We ran r2SCAN on Ta₂PtPd (Cmmm, #65) and found that its formation energy is -0.5 eV/atom.
We ran vdW-DF-cx on Sc₂N (R3̄m, #166) and found that its DOS within ~0.2 eV of EF is 0.836 states/eV per atom and its total-energy difference E − E_P63mc is 3.84 meV/atom.
When MgCu₂Sn₂ (C2/m, #12) is calculated with r2SCAN+SOC, the DOS within ~0.2 eV of EF is 0.278 states/eV per atom.
We ran HSE06 on Mg₃Zn₂S₅ (C2/m, #12) and found that its computed E_gap is 2.2 eV.
We ran r2SCAN+D3(BJ) on In₃N₂ (R3̄m, #166) and found that its DOS within ~0.2 eV of EF is 0.121 states/eV per atom.
When HfTa₃Nb₄ (P4/mmm, #123) is calculated with r2SCAN, the cell volume per atom is 18 Å^3/atom.
When FeCo₄Pd (P3m1, #156) is calculated with r2SCAN (remark: without LO-TO splitting), the top zone-centre optical mode is 292 cm-1.
We ran M05 on Mg₂Zn₂S₃Te (R3m, #160) (+1.5% biaxial strain in the (0001) plane) and found that its computed E_gap is 2.2 eV.
We ran PBEsol on RbSbTe₂ (R3m, #160) (remark: without LO-TO splitting) and found that its top zone-centre optical mode is 154 cm-1.
We ran HSE06 on PtNiSi2 (Pmn21) (remark: doubtful: it includes the strain energy of another functional's geometry) and found that its formation energy is -0.7 eV/atom.
We ran r2SCAN on NiPtAl₂ (P4/mmm, #123) and found that its lowest optical phonon frequency at Γ (imaginary shown as negative) is 108.4 cm-1.
We ran r2SCAN on LiBeAs (P6₃mc, #186) and found that its lattice constant a is 3.856 Å, its lattice constant c is 6.234 Å, its ρ is 3.759 g/cm³ and its average nearest-neighbor distance is 2.383 Å. As measured, LiBeAs (ZrSiS type, P4/nmm) has a density of 3.41 g/cm³ (single crystal).
When CdZn2SeTe2 (P2) (+2.4% uniaxial strain along [010]) is calculated with r2SCAN, the lowest optical phonon frequency at Γ (imaginary shown as negative) is 28.03 cm-1.
We ran BEEF-vdW on MgBeCd₄Se₂Te₄ (C2, #5) (-1% uniaxial strain along [010]) and found that its total energy per atom referenced to zero strain is 0.301 meV/atom and its uniaxial tensile stress (negative in compression) is -0.256 GPa.
When HfSe₃ (P2₁/m, #11) (-0.5% biaxial strain in the (001) plane) is calculated with HISS, the computed minimum direct band gap is 1.574 eV.
We ran rVV10 on ZrP₂O₆F₂ (P3̄m1, #164) and found that its cell volume per atom is 14 Å^3/atom.
We ran WC on VReAs (P4/nmm) and found that its DOS within ~0.4 eV of EF is 0.710 states/eV per atom.
When beta-HfMo₂O₈ (C2/c, #15) (+1% biaxial strain in the (001) plane) is calculated with PBEsol, the lowest optical phonon frequency at Γ (imaginary shown as negative) is 66.11 cm-1.
When FeWB₄ (Immm, #71) is calculated with PBEsol+SOC, the net magnetic moment μ is 0.4 Bohr magnetons per atom.
We ran r2SCAN on HfNbMn2 (P4/mmm) and found that its net magnetic moment μ is 0.1 Bohr magnetons per atom.
When AgAuHgSiSeTe₃ (P1, #1) is calculated with PET-OMAD-S (machine-learned potential), the lowest optical phonon frequency at Γ (imaginary shown as negative) is 20.94 cm-1.
When CuSeO₃ (P1̄, #2) (at 2 GPa) is calculated with HSE03 (remark: not the ground state), the computed E_gap is 2.7 eV. As measured, CuSeO3 (phase not stated) at ambient pressure has a band gap of 3.9 eV.
When Fr₂Na₃I₂Cl₃ (Cm, #8) is calculated with r2SCAN, the Hill shear modulus is 6.03 GPa, the Young's modulus (Voigt–Reuss–Hill average) is 15.86 GPa, the maximum phonon frequency at Γ (simulation cell) is 215.2 cm-1, the ΔE_mix vs. C2/m Fr₂Na₃I₅ and C2/m Fr₂Na₃Cl₅ is 12.92 meV/atom, the Poisson's ratio (Hill) is 0.314 and the longitudinal wave speed cL in a polycrystal is 2.381 km s⁻¹.
We ran HISS+SOC on Ba₄Li₃AgSb₄ (Imm2, #44) and found that its computed E_gap is 1.0 eV.
When NbGe (P63/mmc) (on the lattice of HfGe) is calculated with LDA, the DOS within ~0.2 eV of EF is 0.986 states/eV per atom and the Fermi-surface average of vF is 4.194 10⁵ m/s.
We ran PBEsol on InGa3PSb3 (P3m1) (+2% uniaxial strain along [0001], other dimensions held) and found that its total energy per atom referenced to zero strain is 3.673 meV/atom and its uniaxial tensile stress (negative in compression) is 2.179 GPa.
We ran PBEsol on YTlSTe (R3m, #160) and found that its lowest optical phonon frequency at Γ (imaginary shown as negative) is 49.50 cm-1, its direction-averaged optical dielectric constant is 9.813, its directionally averaged lattice thermal conductivity κL at 300 K is 1.182 W/(m K), its in-plane (⊥ c) lattice thermal conductivity at 300 K is 1.397 W/(m K), its direction-averaged lattice contribution to the thermal conductivity at 300 K with every element isotopically pure is 1.186 W/(m K) and its directionally averaged long-wavelength refractive index is 3.132.
When As2Se3 (C2/m) (+3% uniaxial strain along [100]) is calculated with rVV10, the cell volume per atom is 26 Å^3/atom. As measured, unstrained As2Se3 (C2/m) has a volume of 23.13 Å³/atom (diffraction).
When ZrNi2P2 (I4/mmm) is calculated with LDA, the DOS within ~0.2 eV of EF is 0.387 states/eV per atom.
When CaSe₃ (Pc, #7) (on the lattice of BaSe3) is calculated with PBEsol (remark: without LO-TO splitting), the top zone-centre optical mode is 239 cm-1.
When Z-phase NbCrN (+1% uniaxial strain along [001]) is calculated with HSE06, the cell volume per atom is 11 Å^3/atom. As measured, unstrained NbCrN (P4/nmm) has a volume of 11.36 Å³/atom (diffraction).
When SrMg₂As₂O₈ (R3̄, #148) is calculated with HSE06, the computed E_gap is 5.5 eV.